Q: What does SCAN give for In2Ga2MgCdO8 (space group Pm) (remark: doubtful: it includes the strain energy of another functional's geometry)?
A: The formation energy is -2.01 eV per atom.

Q: What does PET-OMat-S (machine-learned potential) give for TiCrN<sub>2</sub> (space group P4/mmm, #123)?
A: The formation energy is -1.10 eV per atom.

Q: What does LAK give for Ti<sub>2</sub>WSi<sub>5</sub>Ge (space group C2, #5) (remark: doubtful: it includes the strain energy of another functional's geometry)?
A: The formation energy is -0.30 eV per atom.

Task: estimate the PBE result for HfIr3Co3As4 (space group Amm2).
Answer: formation energy -0.26 eV per atom

Q: What does LDA give for ordered NbAs<sub>0.5</sub>P<sub>0.5</sub> (space group Imm2, #44)?
A: The formation energy is -0.94 eV per atom.

Q: What does PBE give for ordered MoSi<sub>0.5</sub>Ge<sub>0.5</sub> (space group P2<sub>1</sub>, #4)?
A: The formation energy is -0.23 eV per atom.

Q: What does r2SCAN give for Mo<sub>3</sub>Al<sub>3</sub>SiGe<sub>2</sub> (space group C2, #5)?
A: The formation energy is -0.31 eV per atom.

Q: What does BLYP give for ordered Sc<sub>0.8</sub>In<sub>0.2</sub>N (space group R-3m, #166)?
A: The formation energy is -1.68 eV per atom.

Task: estimate the PBEsol result for TaNb<sub>2</sub>MoAs<sub>8</sub> (space group Cm, #8).
Answer: formation energy -0.50 eV per atom

Task: estimate the SevenNet-l3i5 (machine-learned potential) result for ordered GaAs<sub>0.25</sub>P<sub>0.75</sub> (space group P-43m, #215).
Answer: formation energy -0.40 eV per atom

Q: What does r2SCAN give for α-cadmium sulfate?
A: The formation energy is -1.54 eV per atom.
When it is measured, the formation enthalpy is -926.17 kJ/mol (298 K).

Task: estimate the rev-vdW-DF2 result for GeBiSb<sub>3</sub>Te<sub>7</sub> (space group P3m1, #156).
Answer: formation energy -0.15 eV per atom

Q: What does PBEsol give for La<sub>3</sub>Sc (space group Pm-3m, #221)?
A: The formation energy is 0.03 eV per atom.

Q: What does PBE give for ordered Hf<sub>0.5</sub>Zr<sub>0.5</sub>TaO<sub>4</sub> (space group I-4, #82) (remark: doubtful: it includes the strain energy of another functional's geometry)?
A: The formation energy is -2.91 eV per atom.

Q: What does LDA give for ordered Hf<sub>0.5</sub>Zr<sub>0.5</sub> (space group P-3m1, #164) (remark: doubtful: it includes the strain energy of another functional's geometry)?
A: The formation energy is 0.01 eV per atom.

Q: What does r2SCAN give for Ta<sub>2</sub>NbVO<sub>10</sub> (space group Pm, #6)?
A: The formation energy is -2.85 eV per atom.

Task: estimate the PBEsol result for beryllium aluminate (space group P2<sub>1</sub>/m, #11) (remark: doubtful: it includes the strain energy of another functional's geometry).
Answer: formation energy -2.97 eV per atom
Experiment gives BeAl2O4 (Pnma) a formation enthalpy of -2301 kJ/mol (298 K, Kubaschewski's thermochemical tables).

Task: estimate the r2SCAN result for ordered Hf<sub>0.8</sub>Zr<sub>0.2</sub>Se<sub>2</sub> (space group P-3m1, #164) (remark: doubtful: it includes the strain energy of another functional's geometry).
Answer: formation energy -1.56 eV per atom

Task: estimate the PBE result for MoIr<sub>3</sub> (space group Pm-3m, #221) (remark: doubtful: it includes the strain energy of another functional's geometry).
Answer: formation energy -0.26 eV per atom

Task: estimate the PBE result for ordered Hf<sub>0.5</sub>Ti<sub>0.5</sub>O<sub>2</sub> (space group C2/m, #12).
Answer: formation energy -3.29 eV per atom
Measurements on HfTiO4 (orthorhombic alpha-PbO2 type, disordered, Pbcn) find a formation enthalpy of -2034 kJ/mol (powder, 298 K, oxide-melt solution calorimetry with tabulated oxide enthalpies).

Q: What does SevenNet-0+D3(BJ) (machine-learned potential) give for an isolated sheet of BiSbSe<sub>2</sub>Te (space group C2/m, #12) (1 ML)?
A: The formation energy is -0.20 eV per atom.

Task: estimate the PBEsol+D3 result for AlB<sub>3</sub>SbAs<sub>3</sub> (space group R3m, #160) (remark: doubtful: it includes the strain energy of another functional's geometry).
Answer: formation energy 0.20 eV per atom

Task: estimate the RPBE result for ordered Mg<sub>0.5</sub>Cd<sub>0.5</sub>GeO<sub>3</sub> (space group R3, #146).
Answer: formation energy -1.59 eV per atom

Task: estimate the MACE-MPA-0 (machine-learned potential) result for LiCuAg<sub>6</sub>O<sub>4</sub> (space group I222, #23).
Answer: formation energy -0.44 eV per atom